GGA-PBE run on tantalum pentoxide (Ta2O5), (010)-oriented film, ~13 Å thick, outermost O replaced by S finished: calculated band gap Eg = 0.0 eV
WC run on (1 1 0)-oriented antifluorite magnesium silicide surface, 4.5 Å thick (remark: doubtful: it includes the strain energy of another functional's geometry) finished: γ_surf = 0.8 J/m2
r²SCAN run on MoReSe2S2, sheet (remark: doubtful: it includes the strain energy of another functional's geometry) finished: E_form = -0.6 eV per atom
GGA-PBE run on Ga2Al2N3P in Cm, no. 8, neutral N vacancy (site 3 of 3), 32-atom supercell (remark: doubtful) finished: near-Fermi-level density of states (DOS, window half-width ≈ 0.4 eV) = 0.097 states/eV per atom
GGA-PBE run on KNaTaNbO6 in F-43m finished: E_form = -2.6 eV per atom
GGA-PBE run on (1 1 0)-oriented zinc-blende ZnS surface, 7.7 Å thick finished: γ_surf = 0.4 J/m2
LDA run on TiSnS2Te2 in P3m1, no. 156, neutral Te vacancy (next to 3 Ti), 24-atom supercell, referenced to the pure elements finished: formation energy = 2.2 eV
PBE+D3(BJ) run on ZrSSe in R3m, no. 160, 2D sheet, 1 ML finished: cleaving energy = 0.4 J/m2
GGA-PBE run on MnS in Cmc21, neutral Mn interstitial, 32-atom cell finished: net spin magnetisation per cell = 3 Bohr magnetons, maximum site-projected spin moment = 3.867 Bohr magnetons
LDA run on WGeSi, (110) film, about 9 Å thick finished: near-Fermi-level density of states (DOS, window half-width ≈ 0.2 eV) = 0.596 states/eV per atom
GGA-PBE run on Te5Se in P2, no. 3, Sb atom occupying a Te lattice site (site 3 of 3), 1 in every 20 substituted (remark: doubtful) finished: ΔE_sub = 0.1 eV
PW91 run on InBNP in P3m1, (11-20) surface, 6.8 Å film finished: VBM depth below vacuum = 4.8 eV
GGA-PBE run on TaSnSe4 in C2/m, no. 12 (remark: doubtful: it includes the strain energy of another functional's geometry) finished: E_form = -0.5 eV per atom
LDA run on (1 1 1)-oriented fluorite-type titanium hydride surface, 15.3 Å thick finished: work function = 4.6 eV
revPBE+D3(BJ) run on KNaGeF6 in F-43m, (110) surface, 8.8 Å film (remark: doubtful: it includes the strain energy of another functional's geometry) finished: γ_surf = 0.4 J/m2
GGA-PBEsol run on Ba2LaNbO6 in C2/m, (010) surface, 6.1 Å film finished: VBM depth below vacuum = 4.3 eV
GGA-PBEsol run on K4ZnPAs in R3m, (11-20) surface, 8.5 Å film finished: VBM depth below vacuum = 2.9 eV
GGA-PBEsol run on (11-20)-oriented VNbN2 surface in P3m1, no. 156, 7.8 Å thick finished: near-Fermi-level density of states (DOS, window half-width ≈ 0.2 eV) = 0.562 states/eV per atom
PET-OMat-S (machine-learned potential) run on (0 0 1)-oriented LaCoAl4 surface in Pmma, no. 51, 13.8 Å thick finished: γ_surf = 0.9 J/m2
LDA run on zinc-blende GaN in F-43m, As substituting for N, 1 in 27 (remark: doubtful: it includes the strain energy of another functional's geometry) finished: ΔE_sub = 4.3 eV
HSE run on SnPbSSe, sheet finished: calculated band gap Eg = 1.5 eV
PET-OMAD-S (machine-learned potential) run on SnMoS4 in Cm, sheet, 1 layer (remark: doubtful: it includes the strain energy of another functional's geometry) finished: E_form = -0.4 eV per atom
PET-OMat-S (machine-learned potential) run on Fe2PtPd in Pmmm, no. 47 finished: atomic volume = 14 Å^3/atom
GGA-PBEsol run on stishovite (silica), (0 0 1) slab, 5.4 Å thick finished: calculated band gap Eg = 4.3 eV; vs expt.: bulk SiO2 (P42/mnm): optical gap = 8.75 eV (single crystal, 290 K, optical absorption threshold)